| crystal | symmetry | experimental value | functional | bulk modulus [GPa] |
|---|---|---|---|---|
| Ir<sub>2</sub>Al<sub>3</sub> | Immm, orthorhombic | - | r2SCAN | 213 |
| Sr<sub>2</sub>ZrTi(BO<sub>3</sub>)<sub>4</sub> | P-1, triclinic | - | r2SCAN | 114 |
| Li<sub>3</sub>Ca<sub>4</sub>NbSi<sub>4</sub> | P-43m, cubic | - | r2SCAN | 46 |
| KTaSi<sub>2</sub>O<sub>7</sub> | P4bm, tetragonal | - | r2SCAN | 122 |
| ordered SnTe<sub>0.5</sub>Se<sub>0.5</sub> | P2<sub>1</sub>, monoclinic | - | r2SCAN+rVV10 | 27 |
| SrW2O7 | P21/c | - | r2SCAN | 76 |
| ScTiRu<sub>2</sub> | P4/mmm, tetragonal | - | PBEsol | 192 |
| LiInGaGeAs | R3m | - | r2SCAN+rVV10 | 59 |
| Zr<sub>2</sub>TiGeO<sub>8</sub> | I-4, tetragonal | - | r2SCAN+rVV10 | 225 |
| CuGaF4 | P21/c | - | r2SCAN+D4 | 30 |
| rutile-type iridium oxide | - | - | r2SCAN | 299 |
| GeS<sub>2</sub> (germanium disulfide) | P4<sub>2</sub>/nmc, tetragonal | GeS2 (amorphous): bulk modulus 13.5 GPa | r2SCAN+D4 | 33 |
| Li2Pd2Be7B | R3m | - | r2SCAN | 133 |
| SrNi<sub>2</sub>P<sub>2</sub> | I4/mmm, tetragonal | - | r2SCAN | 81 |
| MgHfZr | I4mm, tetragonal | - | r2SCAN | 68 |
| Rb2Sn2O3 | I213 | - | r2SCAN+rVV10 | 28 |
| YFeO<sub>3</sub> (yttrium orthoferrite) | R3c, rhombohedral | - | r2SCAN+U | 152 |
| SbS2 | C2/m | - | r2SCAN+rVV10 | 32 |
| Ba<sub>4</sub>Re<sub>6</sub>O<sub>19</sub> | I23, cubic | - | r2SCAN | 135 |
| RuSiSe | Pmn2<sub>1</sub>, orthorhombic | - | r2SCAN | 151 |
| MAB phase Mo2AlB2 | Cmmm | - | r2SCAN+rVV10 | 255 |
| W<sub>3</sub>Si<sub>2</sub>O<sub>12</sub> | Pbcn, orthorhombic | - | r2SCAN+U | 87 |
| YBO<sub>3</sub> (yttrium borate) | R-3c, rhombohedral | YBO3 (monoclinic pseudo-vaterite, C2/c): bulk modulus 164 GPa (high-pressure powder XRD) | r2SCAN | 148 |
| SrB2O4 | C2 | - | r2SCAN | 75 |
| ScZr<sub>2</sub>N<sub>3</sub>F<sub>2</sub> | Cmcm, orthorhombic | - | r2SCAN | 131 |
| Fe7Ga | Im-3m | - | r2SCAN | 174 |
| pyrochlore lutetium titanate | - | - | r2SCAN | 211 |
| Ba2CeTiO6 | Fm-3m | - | PBEsol | 148 |
| GaAl<sub>2</sub>As<sub>3</sub> | Imm2, orthorhombic | - | r2SCAN | 75 |
| GaVO<sub>3</sub> | R-3, rhombohedral | - | r2SCAN+U | 229 |
| Mg<sub>2</sub>HfB<sub>6</sub> | P6/mmm, hexagonal | - | r2SCAN | 175 |
| HgGaAlGeAs<sub>4</sub> | I-4, tetragonal | - | r2SCAN | 68 |